Formula  Space group  Case  observed  Functional  Result
Rb2Mo3O10  C2/c  -  -  HSE06 hybrid DFT  calculated smallest direct gap 4.97 eV; calculated band gap with SOC 4.90 eV
Be5P4F10  P-4m2  -  -  r2SCAN+rVV10  calculated smallest direct gap 4.72 eV
Ba12Hf6Zr5TiO36  P4/mmm  -  -  HSE06 hybrid DFT  calculated smallest direct gap 4.26 eV; calculated band gap with SOC 4.25 eV
RuPo2  Pa-3  -  -  HSE06 hybrid DFT  calculated smallest direct gap 0.88 eV
Lu2ZnO4  Fd-3m  -  -  r2SCAN meta-GGA  calculated smallest direct gap 2.84 eV
CdAlSbTe  R3m  treated as non-magnetic  -  HSE06 hybrid DFT  calculated smallest direct gap 1.62 eV; mass density 5.03 g/cc
ordered Mg0.5Zn0.5Br2  P2/m  -  -  HSE06 hybrid DFT  calculated smallest direct gap 4.76 eV
AgCuCdSiTe4  I-4  -  -  HSE06 hybrid DFT  calculated smallest direct gap 1.17 eV
Ba3CdCo2O6  C2  -  -  r2SCAN+U  calculated smallest direct gap 1.65 eV; calculated band gap with SOC 1.55 eV
Bi6GeTe9I2  P-3m1  -  -  HSE06 hybrid DFT  calculated smallest direct gap 0.98 eV
ordered Hf0.75Zr0.25O2  P1  -  -  HSE06 hybrid DFT  calculated smallest direct gap 5.57 eV; calculated band gap with SOC 5.51 eV
BiGeSe3  R-3  -  -  HSE06+D3  calculated smallest direct gap 0.71 eV; mass density 6.56 g/cc; energy above the convex hull of competing phases -11 meV/atom
Ru2InGa4Al  Pnnm  -  -  HSE06 hybrid DFT  calculated smallest direct gap 0.81 eV
Be4Pd2Se5S  P-4m2  -  -  HSE06 hybrid DFT  calculated smallest direct gap 1.72 eV; calculated band gap with SOC 1.31 eV
In2GeS  I-42d  -  -  HSE06 hybrid DFT  calculated smallest direct gap 0.59 eV; mass density 4.98 g/cc; energy above the convex hull of competing phases 37 meV/atom
AcThZn2SiAsO2  P4mm  -  -  HSE06 hybrid DFT  calculated smallest direct gap 0.10 eV; mass density 8.09 g/cc; energy above the convex hull of competing phases 81 meV/atom
ordered Mg0.25Zn0.75S  P-43m  -  Mg0.25Zn0.75S (alloy, P63mc): band gap = 3.95 eV (film, 300 K, optical transmission)  HSE06 hybrid DFT  calculated smallest direct gap 3.62 eV
Cs4Ag2Te3  Pm  -  -  HSE06 hybrid DFT  calculated smallest direct gap 1.05 eV; calculated band gap with SOC 0.96 eV
AgZn2BO4  I-42m  -  -  HSE06 hybrid DFT  calculated smallest direct gap 3.06 eV; mass density 6.22 g/cc; energy above the convex hull of competing phases 59 meV/atom
GeS2  Ibam  -  GeS2 (orthorhombic, Fdd2): density = 2.94 g/cm³ (single crystal)  HSE06+D3  calculated smallest direct gap 3.29 eV; mass density 3.06 g/cc; energy above the convex hull of competing phases 40 meV/atom
Ti3SnO8  C2/m  -  -  B3LYP  calculated smallest direct gap 5.27 eV; calculated band gap with SOC 5.17 eV; mass density 3.94 g/cc; energy above the convex hull of competing phases 69 meV/atom
Sc3Cu3Sb4  I-43d  -  -  HSE06 hybrid DFT  calculated smallest direct gap 0.64 eV
BaPt  Fm-3m  -  -  HSE06 hybrid DFT  calculated smallest direct gap 0.49 eV; calculated band gap with SOC 0.40 eV; mass density 8.35 g/cc; energy above the convex hull of competing phases 156 meV/atom
CsZnBrCl2  Pnma  -  -  HSE06 hybrid DFT  calculated smallest direct gap 5.16 eV